| compound | space group | system | method | remark | result | experiment |
|---|---|---|---|---|---|---|
| TiWNi2 | P4/mmm | (110) surface, 5.6 Å film | PBE | - | net magnetic moment 0.14 μB per atom | - |
| (11-20) ordered AlP0.5As0.5 surface | No. 160 | 15.8 Å film | r2SCAN | - | ionization potential 5.76 eV | - |
| (100) RhAuPb4 surface | No. 97 | 7.0 Å film | PBEsol | - | work function 3.63 eV | - |
| CdI2-type FeI2 | - | neutral V_I defect, 24-atom cell | rev-vdW-DF2 | - | mean outward shift of the defect site's first shell of neighbours 0.683 Å; largest shift of a host atom 0.787 Å | - |
| BaMn2P2 | No. 139 | - | PBEsol | - | density of states within about 0.2 eV of the Fermi level 0.631 states/eV per atom; spin polarisation near the Fermi level -38.11 %; largest spin moment on one atom 1.368 μB | BaMn2P2 (ThCr2Si2-type tetragonal, I4/mmm): ordered moment = 4.2 μB (powder, for Mn, neutron diffraction) |
| (11-20) Sr2PH surface | No. 156 | 6.6 Å film | PET-OMAD-S (machine-learned potential) | - | surface energy 0.60 J/m² | - |
| Al2InGa3Sb6 | No. 157 | - | MACE-MPA-0 (machine-learned potential) | - | volume 30.8 Å³ per atom | - |
| SiSn | Ama2 | (100) surface, 8.4 Å film, hydrogen-capped | PBEsol | - | ionization potential 4.61 eV | - |
| zinc blende AlN | - | S_N defect, 1 in 27 | MACE-MPA-0 (machine-learned potential) | - | substitution energy 2.37 eV | - |
| Ta3Nb3C4N2 | Pm | - | MACE-MPA-0 (machine-learned potential) | - | formation energy -0.43 eV per atom | - |
| K5NaMnCl8 | Immm | - | PBEsol | - | volume 29.7 Å³ per atom | - |
| BiSbS3 | No. 12 | - | LDA | doubtful: it relaxed to a cell whose proportions differ from the given one's by over 8% | volume 23.4 Å³ per atom | - |